Calculated properties

Compound	Space group	Case	Functional	Remark	Volume [Å³ per atom]	experimental value
tetragonal NbSbO$_5$	P4/nmm	-	DFT (r2SCAN)	-	14.2	-
trigonal potassium magnesium cobalt hydride (K$_2$MgCoH$_6$)	P$\bar{3}$m1	at 10 GPa	GAM	-	10.9	-
orthorhombic aluminum indium arsenide (Al$_2$InAs$_3$)	Cmc2$_1$	-	hybrid DFT (HSE06)	-	24.6	-
tetragonal tantalum molybdenum carbide (Ta$_3$MoC$_4$)	I4/mmm	-	PET-MAD-S 1.6 (machine-learned potential)	-	10.9	-
tetragonal zirconium palladium silicide (ZrPd$_2$Si$_3$)	I4/mmm	-	MACE-MPA-0 (machine-learned potential)	-	16.4	-
tetragonal Cr$_4$Mg intermetallic	I4/m	-	DFT-PBEsol	-	12.3	-
θ-CuAl$_2$	-	-0.75% uniaxial strain along [100]	DFT (LDA)	-	14.0	unstrained CuAl2 (I4/mcm): volume 14.96 Å³/atom (diffraction)
orthorhombic SmYCo intermetallic	Immm	-	PET-OMat-S (machine-learned potential)	-	25.0	-
tetragonal calcium bismuth oxide (Ca$_7$Bi$_3$O$_2$)	I4/mmm	+0.8% biaxial strain in the (001) plane	r²SCAN+D3(BJ)	-	24.7	-
1T-titanium ditelluride	P$\bar{3}$m1	-	optB88-vdW	-	28.4	volume 26.76 Å³/atom (diffraction)
trigonal lanthanum lutetium aluminum oxide (LaLuAl$_2$O$_6$)	P$\bar{3}$m1	at 20 GPa	DFT (r2SCAN)	-	11.3	-
cubic Au$_3$Cu intermetallic	Pm$\bar{3}$m	-2% biaxial strain in the (110) plane	EAM (force field)	-	15.2	unstrained Au3Cu (Pm-3m): volume 15.76 Å³/atom (diffraction)
Ga2BNAs2	P3m1	-	PET-OMat-S (machine-learned potential)	-	16.2	-
monoclinic PdS$_2$O$_5$	C2/c	+1.2% biaxial strain in the (010) plane	rev-vdW-DF2	-	14.6	-
D024 ZrPd3	P63/mmc	-	DFT-PBEsol	-	15.6	volume 15.74 Å³/atom (diffraction)
hexagonal MoAu$_5$ intermetallic	P$\bar{6}$2m	-	MACE-MPA-0 (machine-learned potential)	-	17.6	-
hexagonal titanium iridium sulfide (Ti$_6$IrS$_2$)	P$\bar{6}$2m	-	DFT (r2SCAN)	-	15.2	-
triclinic C$_{14}$H$_{16}$Cl$_2$N$_2$O$_6$	P$\bar{1}$	-1.2% biaxial strain in the (100) plane	r²SCAN+D4	-	9.3	unstrained C14H16Cl2N2O6 (P-1): volume 9.91 Å³/atom (180 K, diffraction)
monoclinic Al$_2$Mg$_3$SiO$_8$	Cm	-0.5% biaxial strain in the (010) plane	DFT-PBEsol	-	9.9	-
tetragonal LaAuIn$_5$ intermetallic	P4/mmm	-	DFT-PBEsol	-	24.8	-
monoclinic SbB$_3$N$_4$	Cm	-	DFT-PBEsol	-	9.8	-
SnGeS3	P21/c	-	r²SCAN+rVV10	-	24.4	volume 24.47 Å³/atom (diffraction)
Pt5PdCo6	Immm	+0.8% biaxial strain in the (001) plane	DFT-PBEsol	-	13.0	-
orthorhombic lead magnesium zinc telluride (PbMg$_2$ZnTe$_4$)	Pmm2	-	MS1	-	35.4	-
trigonal NbZrCAs	P3m1	-	DFT (r2SCAN)	-	15.3	-
orthorhombic Ta$_3$NbW$_2$Ag$_2$ intermetallic	Pmm2	at 3 GPa	hybrid DFT (HSE06)	-	17.1	-
cubic Ru$_2$FeAl intermetallic	Fm$\bar{3}$m	-0.8% biaxial strain in the (110) plane	MACE-MPA-0 (machine-learned potential)	not the ground state	13.3	-
orthorhombic Hg$_2$Zn$_6$S$_6$TeSe	Imm2	-0.8% biaxial strain in the (001) plane	PET-OMat-S (machine-learned potential)	-	23.2	-
rhombohedral mercury zinc telluride (Hg$_3$Zn$_2$Te$_5$)	R3m	-	Stillinger-Weber (force field)	-	31.4	-
trigonal Ti$_4$S$_5$Te$_3$	P3m1	-	rev-vdW-DF2	-	22.0	-
Fe5Ir	Cmmm	-	N12	-	11.8	-
HfTi3O8	Immm	+0.8% uniaxial strain along [100]	hybrid DFT (HSE06)	-	10.9	-